{"formula": "Y2VO5", "sg": "C2/c", "case": "Ta substituting for Y (6-fold site), 1 in 8", "xc": "HISS", "remark": "doubtful", "theoretical largest eigenvalue gap in the neighborhood of the Fermi level [eV]": 3.296}
{"formula": "LaAlO3", "sg": "Imma", "case": "Ge substituting for Al, 12.5% Ge", "measured": "undoped LaAlO3 (phase not stated): band gap = 5.8 eV", "xc": "r2SCAN", "theoretical largest eigenvalue gap in the neighborhood of the Fermi level [eV]": 4.156, "theoretical energy gap between occupied and unoccupied states [eV]": 0.000}
{"formula": "stannite-type Cu2HgSnTe4", "xc": "HSE06", "theoretical largest eigenvalue gap in the neighborhood of the Fermi level [eV]": 0.450, "theoretical energy gap between occupied and unoccupied states [eV]": 0.450}
{"formula": "ordered Cd0.75Hg0.25Te", "sg": "Pmm2, no. 25", "case": "Au incorporated on the Cd sublattice (AuCd) (site 2 of 2), 1-in-12 replacement", "measured": "Cd0.75Hg0.25Te (alloy, F-43m): optical gap = 1.15 eV (film, electrodeposited as x = 0.72, annealed at 300 C with Hg loss, optical absorption)", "xc": "AK13", "theoretical largest eigenvalue gap in the neighborhood of the Fermi level [eV]": 1.011, "theoretical energy gap between occupied and unoccupied states [eV]": 0.000}
{"formula": "BaHgSnS4", "sg": "Ama2", "case": "neutral Sn-on-Hg antisite, 28-atom cell", "measured": "undoped BaHgSnS4 (Ama2): band gap = 2.77 eV (powder)", "xc": "HSE06", "theoretical largest eigenvalue gap in the neighborhood of the Fermi level [eV]": 1.939, "theoretical energy gap between occupied and unoccupied states [eV]": 1.939}
{"formula": "Ge2O8SiSn", "sg": "Cmmm, no. 65", "xc": "PBE0", "theoretical largest eigenvalue gap in the neighborhood of the Fermi level [eV]": 4.489, "theoretical energy gap between occupied and unoccupied states [eV]": 4.489}
{"formula": "Cu2NiO4Sn", "sg": "P2/m, no. 10", "case": "neutral Ni vacancy (VNi), supercell of 32 atoms", "xc": "r2SCAN", "theoretical largest eigenvalue gap in the neighborhood of the Fermi level [eV]": 0.905, "theoretical energy gap between occupied and unoccupied states [eV]": 0.000}
{"formula": "wolframite-type NiO4W", "measured": "band gap = 3.0 eV (monoclinic wolframite, powder, 300 K, optical absorption), ordered moment = 2.25 μB (single crystal, for Ni, single-crystal neutron diffraction)", "xc": "HSE06", "remark": "not the ground state", "theoretical largest eigenvalue gap in the neighborhood of the Fermi level [eV]": 3.475, "theoretical energy gap between occupied and unoccupied states [eV]": 3.475, "maximum site-projected spin moment [μB]": 1.731}
{"formula": "F4La2S2Sr", "sg": "I4/mmm, no. 139", "case": "Te incorporated on the S sublattice (TeS), 1-in-8 replacement", "xc": "vdW-DF3-opt2", "theoretical largest eigenvalue gap in the neighborhood of the Fermi level [eV]": 1.517, "theoretical energy gap between occupied and unoccupied states [eV]": 1.517}
{"formula": "C3Si2Zr", "sg": "Pmm2, no. 25", "case": "neutral Zr self-interstitial (Zr_i), supercell of 24 atoms", "xc": "HSE06", "theoretical largest eigenvalue gap in the neighborhood of the Fermi level [eV]": 0.249, "theoretical energy gap between occupied and unoccupied states [eV]": 0.249}
{"formula": "HfO8Sn3", "sg": "P2, no. 3", "case": "F incorporated on the O sublattice (FO) (site 4 of 4), 1-in-16 replacement", "xc": "HSE06", "theoretical largest eigenvalue gap in the neighborhood of the Fermi level [eV]": 3.380, "theoretical energy gap between occupied and unoccupied states [eV]": 0.000}
{"formula": "Bi2I2STe", "case": "neutral Bi vacancy (VBi) (next to 3 I, 2 S and 1 Te) in a sheet, supercell of 36 atoms", "xc": "PBEsol", "remark": "doubtful", "theoretical largest eigenvalue gap in the neighborhood of the Fermi level [eV]": 0.740}
{"formula": "RaFeTeO6", "sg": "P312", "xc": "HSE06", "theoretical largest eigenvalue gap in the neighborhood of the Fermi level [eV]": 2.967, "theoretical energy gap between occupied and unoccupied states [eV]": 2.967, "maximum site-projected spin moment [μB]": 1.972}
{"formula": "In2GaPAs2", "sg": "Pm", "xc": "HSE06", "theoretical largest eigenvalue gap in the neighborhood of the Fermi level [eV]": 0.616, "theoretical energy gap between occupied and unoccupied states [eV]": 0.616}
{"formula": "F5KN2O2S", "sg": "P21/m, no. 11", "case": "Cl incorporated on the S sublattice (ClS), 1-in-4 replacement", "xc": "HSE06+D3(BJ)", "theoretical largest eigenvalue gap in the neighborhood of the Fermi level [eV]": 3.063, "theoretical energy gap between occupied and unoccupied states [eV]": 3.063, "net spin magnetization integrated over the cell [μB]": 1, "maximum site-projected spin moment [μB]": 0.437}
{"formula": "CuO3Si", "sg": "Pmma, no. 51", "measured": "CuO3Si (dehydrated dioptase, R-3): band gap = 3.52 eV (powder, 300 K, UV-VIS reflectance)", "xc": "HSE06", "remark": "not the ground state; doubtful", "theoretical largest eigenvalue gap in the neighborhood of the Fermi level [eV]": 3.805}
{"formula": "AcFeO6Pb2", "sg": "R3, no. 146", "case": "Bi incorporated on the Pb sublattice (BiPb) (site 2 of 2), 1-in-6 replacement", "xc": "r2SCAN", "remark": "doubtful: the moment doesn't fit the electron count, so bands are partly filled on this k-mesh", "theoretical largest eigenvalue gap in the neighborhood of the Fermi level [eV]": 0.687, "theoretical energy gap between occupied and unoccupied states [eV]": 0.000}
{"formula": "S3Se2TeZn6", "sg": "P3m1, no. 156", "case": "In incorporated on the Zn sublattice (InZn) (site 4 of 6), 1-in-18 replacement", "xc": "HSE06", "theoretical largest eigenvalue gap in the neighborhood of the Fermi level [eV]": 0.686, "theoretical energy gap between occupied and unoccupied states [eV]": 0.000}
{"formula": "Ga4In3Sb7", "sg": "P1, no. 1", "case": "neutral Sb self-interstitial (Sb_i), supercell of 28 atoms", "xc": "HSE06", "theoretical largest eigenvalue gap in the neighborhood of the Fermi level [eV]": 0.486, "theoretical energy gap between occupied and unoccupied states [eV]": 0.000}
{"formula": "ilmenite-type GeO3Zn", "sg": "R-3, no. 148", "case": "Pt incorporated on the Ge sublattice (PtGe), 1-in-8 replacement", "xc": "revPBE0", "theoretical largest eigenvalue gap in the neighborhood of the Fermi level [eV]": 4.465, "theoretical energy gap between occupied and unoccupied states [eV]": 4.465}
{"formula": "wurtz-stannite Cu2HgS4Si", "case": "Te incorporated on the S sublattice (TeS) (site 3 of 3), 1-in-16 replacement", "xc": "HSE06", "theoretical largest eigenvalue gap in the neighborhood of the Fermi level [eV]": 1.639, "theoretical energy gap between occupied and unoccupied states [eV]": 1.639}
{"formula": "InK3P2", "sg": "C2/c, no. 15", "xc": "vdW-DF-C09", "theoretical largest eigenvalue gap in the neighborhood of the Fermi level [eV]": 0.788, "theoretical energy gap between occupied and unoccupied states [eV]": 0.788}
{"formula": "BaLi2MnO8V2", "sg": "P-3, no. 147", "case": "neutral Li self-interstitial (Li_i), supercell of 42 atoms", "xc": "DD-r2SCANH", "theoretical largest eigenvalue gap in the neighborhood of the Fermi level [eV]": 3.165, "theoretical energy gap between occupied and unoccupied states [eV]": 3.165, "net spin magnetization integrated over the cell [μB]": 16, "maximum site-projected spin moment [μB]": 4.435}
{"formula": "MgAl6HfN8", "sg": "C2/m", "case": "S substituting for N (site 2 of 4), 1 in 16", "xc": "HSE06", "theoretical largest eigenvalue gap in the neighborhood of the Fermi level [eV]": 1.949, "theoretical energy gap between occupied and unoccupied states [eV]": 0.000}